Simulation summary

HSE06 run on YCuTe2 (P3m1) finished: calculated energy band gap = 1.19 eV [measured: YCuTe2 (low-temperature trigonal, P-3m1): band gap = 0.6 eV (ceramic)]
r2SCAN+rVV10, from the optical spectrum run on InNa2Sn (P-6m2) finished: free-carrier plasma energy = 2.12 eV
r2SCAN run on BiSb2O4I (P4/mmm) finished: calculated minimum direct band gap = 1.61 eV
r2SCAN+rVV10 run on Cs3BiO4 (Pmmn) finished: calculated density = 5.45 g/cc, formation energy with respect to competing phases = 26 meV per atom, cohesive energy of the solid = 3.47 eV atom⁻¹
r2SCAN run on KN3 (P4/mmm) finished: ε∞ (r2SCAN) = 2.36 [measured: KN3 (I4/mcm): electronic permittivity = 2.3]
r2SCAN+rVV10 run on manganese germanium diphosphide chalcopyrite finished: magnetic moment = 0.00 Bohr magnetons per atom
r2SCAN run on CsTaO3 (caesium tantalate) (P4/nmm) finished: E_f = -2.76 eV atom⁻¹
HSE06+D3 run on Al3As4LiZn (P63mc) finished: magnetic moment = 0.00 Bohr magnetons per atom
HSE06 run on BaAl(BO3)F2 (BABF) (P63/m) finished: calculated minimum direct band gap = 8.52 eV [measured: BaAl(BO3)F2 (P-62c): optical gap = 7.52 eV (UV absorption edge)]
HSE06 run on AlCd2SbSe2 (Imm2) finished: calculated energy band gap = 1.42 eV
linear response in r2SCAN run on Y5GaAl2Si7 (P-6m2) finished: electron-phonon coupling strength = 0.77
r2SCAN, averaged at 300 K run on SrO2 (strontium peroxide) (I4/mmm) finished: ⟨mh*⟩ = 2.74 mₑ
r2SCAN+rVV10 with independent particles and HSE06's gap, at long wavelengths run on TcO3F (pertechnetyl fluoride) (P21/c) finished: long-wavelength birefringence in the independent-particle approximation = 0.398, long-wavelength refractive index (IPA) = 2.24
r2SCAN+rVV10 run on Hg2Sb2HBr (R3m) finished: calculated density = 6.24 g/cc, formation energy with respect to competing phases = 246 meV per atom, cohesive energy of the solid = 1.74 eV atom⁻¹
r2SCAN run on CaCuSn (P63/mmc) finished: magnetic moment = 0.00 Bohr magnetons per atom
PBEsol run on Hg3Th (P63/mmc) finished: temperature coefficient of the phonon-limited resistivity at 300 K = 0.34 % per K
r2SCAN+rVV10 run on NbO2(ClO2) (Cm) (remark: without LO-TO splitting) finished: highest optical phonon frequency at Γ = 976 1/cm
r2SCAN+rVV10, from the optical spectrum run on H4Lu4N (P-3m1) finished: free-carrier plasma energy = 2.70 eV
HSE06+D3 run on Br2Mg2Po (R-3m) finished: E_f = -1.23 eV atom⁻¹
HSE06 run on CaAlSiN3 (CASN) (Cc) finished: calculated minimum direct band gap = 4.76 eV [measured: CaAlSiN3 (Cmc21): optical gap = 5.3 eV (powder, absorption edge, approximate, diffuse reflection)]
r2SCAN run on PRhZr (F-43m) finished: calculated density = 7.06 g/cc, formation energy with respect to competing phases = 212 meV per atom, cohesive energy of the solid = 6.02 eV atom⁻¹
r2SCAN run on Al4Cu5Si (C2/m) finished: V/N = 14.1 Å3/atom
PBEsol run on Zr2ZnC (P63/mmc) finished: E_f = -0.54 eV atom⁻¹
r2SCAN run on Be2P2Zn (R3m) finished: V/N = 14.9 Å3/atom
r2SCAN+rVV10 run on IInTe (P21/c) finished: largest principal effective mass of holes = 2.64 mₑ, separation ΔE between the top valence band and the next lower band at the hole band edge = 0.09 eV, minimum CB to CB+1 separation ΔE_min around the CBM = 0.09 eV, minimum splitting between the top two valence bands near the VBM = 0.00 eV
r2SCAN, of the electrons alone, at long wavelengths run on In4LuP5S20 (C2) finished: n_max − n_min = 0.033, index of refraction = 2.309
r2SCAN run on Ga3SbSe2Br2 (Imm2) finished: E_f = -0.66 eV atom⁻¹
r2SCAN, of the electrons alone, at long wavelengths run on As2CsNiTl (Cmcm) finished: n_max − n_min = 0.921, index of refraction = 3.730
r2SCAN+rVV10 run on Cs2STe2 (Cc) finished: calculated density = 4.56 g/cc, formation energy with respect to competing phases = 21 meV per atom, cohesive energy of the solid = 2.89 eV atom⁻¹
r2SCAN+rVV10 run on Cl6KLaMg (P3) finished: E_f = -2.48 eV atom⁻¹
r2SCAN+rVV10 run on Cs2HfOSe2 (Cmcm) finished: E_f = -1.96 eV atom⁻¹
r2SCAN run on Be2LiPd (F-43m) finished: magnetic moment = 0.00 Bohr magnetons per atom